First-principles data

crystal; symmetry; system; experiment; theory; remark; calculated band gap [eV]
HgZnTe2; No. 160; -; -; DFT-PBE; -; 0.00
Ga3PAsSb; No. 156; -; -; BLYP; -; 0.00
Al2CS; No. 160; -; -; HSE06@PBE; -; 1.81
AlBAsSb; No. 160; -; -; r²SCAN+D3(BJ); -; 0.94
ZrSnS4; No. 10; 2D form, 1 monolayer; -; DFT (LDA); doubtful: the gap is so narrow that the bands may be crossed or inverted; 0.11
YNbO4; P2/c; (001) surface, 10.6 Å film; bulk YNbO4 (C2/c): optical gap 4.3 eV (luminescence excitation spectrum); DFT-PBEsol; -; 3.49
Ti2ZnSn; No. 47; (110) surface plane, film thickness 7.1 Å; -; DFT-PBEsol; -; 0.00
HfTiO4; P4/nbm; -; HfTiO4 (orthorhombic, Pbcn): optical gap 3.42 eV (nanostructure, nanocrystalline sputtered film, allowed indirect transition, optical transmission); RPBE; -; 3.06
CoAs; Pnma; (010) surface, 3.4 Å film; bulk CoAs (Pnma): band gap 0 eV (a metal, no gap); DFT-PBEsol; -; 0.00
LuNi4As2; P42/mnm; (001) surface, 9.3 Å film; -; DFT-PBEsol; -; 0.00
CoFe; No. 67; -; CoFe (phase not stated): band gap 0 eV (metallic, no gap); WC; -; 0.00
brucite H2MgO2; -; -; -; PBE+D3(BJ); -; 4.53
In2SeS; No. 6; 2D form, 2-layer-thick film; -; r²SCAN+D3(BJ); -; 1.67
GaAlAs2; No. 31; (100) surface plane, film thickness 6.0 Å; -; DFT-r2SCAN; -; 0.62
CdHgS2; -; (11-20)-cut slab, ~8 Å slab cut parallel to the {110} planes of the cubic parent structure; -; HSE06@PBE; -; 1.92
Ga2AlAs3; Imm2; (100) surface, 8.1 Å film; -; HSE06@PBE; -; 1.68
RbTlSnF6; P3m1; (11-20) surface, 12.4 Å film; -; DFT-HSE06; -; 6.20
TaGa2Al; No. 119; -; -; DFT-PBEsol; -; 0.00
CdZnSe2; No. 156; (11-20) surface plane, film thickness 8.3 Å; bulk CdZnSe2 (alloy, F-43m): band gap 2.1 eV (experimental value quoted from Adachi's 2009 compilation); HSE06@PBE; -; 2.66
chalcopyrite CuAlSe2; No. 122; (110) surface plane, film thickness 8.0 Å; bulk CuAlSe2 (I-42d): band gap 2.67 eV (direct); DFT-PBE; -; 1.43
CoZnAsBr; R3m; (11-20) surface, 3.5 Å film; -; DFT (LDA); -; 0.00
4H-SiC; P63mc; -; band gap 3.26 eV (4H polytype); PBE+D4; -; 2.22
Ni2MnGa; I4/mmm; (100) surface, 3.7 Å film; bulk Ni2MnGa (phase not stated): band gap 0 eV (metallic, no gap); DFT-r2SCAN; -; 0.00
Ca2F3Cl; No. 160; (11-20) surface plane, film thickness 7.8 Å; -; HSE06@PBE; -; 6.50
KNaLa2Ti4O12; No. 44; -; -; SCAN; -; 2.51
InVO4; No. 63; -; -; PBE0; -; 5.28
PtCu5; No. 12; (100) surface plane, film thickness 20.9 Å; -; DFT-r2SCAN; -; 0.00
In2TeSe; -; 2D form; -; HSE06@PBE; -; 1.69
CuNi3; -; (111)-cut slab, about 8 Å thick, with silver in place of the outermost copper; -; DFT-PBEsol; -; 0.00
Zn2SiGeN4; P21; -; -; DFT (LDA); -; 2.47
2H delafossite CuGaO2; -; (10-10) surface plane, film thickness 12.7 Å; bulk CuGaO2 (phase not stated): optical gap 3.6 eV (direct absorption edge, at F and L points); DFT (LDA); -; 0.86
In2Ga2SSe3; P3m1; -; -; B3LYP; -; 1.47